{"compound": "ordered Ga0.875Al0.125S", "space_group": "P3m1", "system": "+1% [11-20] uniaxial strain", "method": "r2SCAN+D3(BJ)", "lowest ω_opt(Γ) (< 0 if imaginary) [cm⁻¹]": 15.34}
{"compound": "RbBrF2", "space_group": "R-3m", "system": "on the lattice of KBrF2", "method": "HSE06", "remark": "doubtful: a control may not isolate what it is meant to, or may not be quite as described", "computed VBM–CBM gap [eV]": 4.54}
{"compound": "digallium pentatelluride", "space_group": "I4/m", "system": "+2.4% biaxial strain parallel to (001), zero out-of-plane strain", "experiment": "Ga2Te5 (I4/m): smallest direct gap = 1.36 eV (film, optical absorption corrected for scattering)", "method": "HSE06", "computed VBM–CBM gap [eV]": 1.74}
{"compound": "Al5GaAs6", "space_group": "P3m1", "method": "M06-2X", "computed direct gap E_g,dir [eV]": 4.738}
{"compound": "Zr3Pt3GeSi2", "space_group": "Imm2", "method": "PBEsol", "polycrystalline shear wave velocity [km/s]": 2.628, "elastic Debye temperature θ_D [K]": 329.4}
{"compound": "TeSe2", "space_group": "R-3m", "system": "+1% uniaxial strain along [1-100]", "method": "HSE06+D3", "computed direct gap E_g,dir [eV]": 0.599, "strain-induced change in total energy [meV atom⁻¹]": 0.744, "σ_uniaxial (tensile > 0) [GPa]": 0.741}
{"compound": "SnZnLi2Se2Te2", "space_group": "C2", "method": "PBEsol", "electron band mass [m0]": 0.14}
{"compound": "PtO2F2", "space_group": "P-1", "method": "DD-r2SCANH", "computed direct gap E_g,dir [eV]": 3.004}